Calculated properties

Compound	Space group	System	Theory	Calculated energy band gap [eV]	measured
hexagonal BrCsF2	P63/mmc, No. 194	-	SOGGA11-X	7.1	-
tetragonal neptunium nickel germanide (NpNi2Ge2)	P4/mmm, No. 123	-	HSE12	0.0	-
triclinic O11Sc2Si4	P-1, No. 2	-	HSE06+D3	6.1	-
tetragonal strontium palladium zinc germanide (Sr2Pd3ZnGe4)	P-4m2, No. 115	uniaxial strain ∥ [001]: -0.5%	HSE	0.0	-
rhombohedral LiH3N3C3Se3Cl	R3m, No. 160	pressure: 2 GPa	HSE06+D3	1.8	-
tetragonal ordered Tl2Se2.5Te0.5	I4/m, No. 87	pressure: 1.5 GPa	HSE	0.0	-
trigonal Mo3NbS7Se	P3m1, No. 156	-	r²SCAN	0.0	-
orthorhombic Cs3I2ORb	Immm, No. 71	+2% (001) biaxial strain	GGA-PBEsol	1.0	-
trigonal BaLuO8P2	P-3m1, No. 164	+1% (0001) biaxial strain	optB86b-vdW	0.0	-
orthorhombic Cd2GeO4	Pbam, No. 55	-	MN12-SX	2.2	Cd2GeO4 (Pnma): band gap 3.15 eV (powder, photoelectrolysis spectra)
monoclinic C4H10N2S4	P21/c, No. 14	pressure: 6 GPa	HSE06+D3(BJ)	0.0	-
rhombohedral silver gallium sulfide (AgGaS2)	R-3m, No. 166	[11-20]–[1-100] shear strain: +0.75%	HSE	1.8	unstrained AgGaS2 (phase not stated): band gap 2.7 eV (direct)
tetragonal Zn-Ni-Cu-Ga compound Zn4NiCuGa2	P4/mmm, No. 123	-	HISS	0.0	-
stibivanite (O5Sb2V)	C2/c, No. 15	non-spin-polarized	vdW-DF	0.0	-
rhombohedral BiAlO3	R3c	+2% biaxial strain in the (10-10) plane, other dimensions held	GGA-PBEsol	2.8	-
cubic copper tin oxide (Cu6SnO8)	Fm-3m, No. 225	-	LDA (VWN)	0.0	-